Calculated properties

When La6CdInC2 in #123 ((110) biaxial strain, ε = +0.8%) is calculated with PBEsol, the atomic volume is 27.8 Å^3/atom.

In experiments on MoP (P-6m2), the volume is 14.35 Å³/atom (diffraction). We ran PBEsol on molybdenum phosphide (MoP) in #194 and found that its atomic volume is 14.2 Å^3/atom.

We ran PBE on In7Ga in #65 (uniaxially strained by +1.5% along [100]) and found that its atomic volume is 26.5 Å^3/atom.

We ran PET-MAD-S 1.6 (machine-learned potential) on TaNbCN in P4/mmm (-1.2% biaxial strain in the (100) plane) and found that its atomic volume is 10.9 Å^3/atom.

Measurements on FeCr2S4 (Fd-3m) at ambient pressure find a volume of 17.83 Å³/atom (diffraction). When spinel iron chromium sulfide (at p = 8 GPa) is calculated with PET-OMat-S (machine-learned potential), the atomic volume is 15.7 Å^3/atom.

We ran PET-OMat-S (machine-learned potential) on cobalt monogermanide (CoGe) in #166 and found that its atomic volume is 12.9 Å^3/atom.

We ran optB86b-vdW on CrFeNiZn in P4mm and found that its atomic volume is 12.4 Å^3/atom.

We ran SevenNet-0 (machine-learned potential) on IrCu3N in #221 and found that its atomic volume is 11.8 Å^3/atom.

As measured, ZnPtF6 (R-3) has a volume of 12.37 Å³/atom (diffraction). We ran PBEsol on ZnPtF6 in #148 and found that its atomic volume is 12.3 Å^3/atom.

Experimentally, Sb (R-3m) has a volume of 29.99 Å³/atom (78 K, diffraction). We ran PBEsol+D3(BJ) on rhombohedral antimony and found that its atomic volume is 28.0 Å^3/atom.

We ran PBE on InGa in #166 and found that its atomic volume is 23.4 Å^3/atom.

Experimentally, Ag3Sn (Pmmn) at ambient pressure has a volume of 18.49 Å³/atom (diffraction). When Ag3Sn in #187 (at p = 10 GPa) is calculated with PBE+D3, the atomic volume is 17.6 Å^3/atom.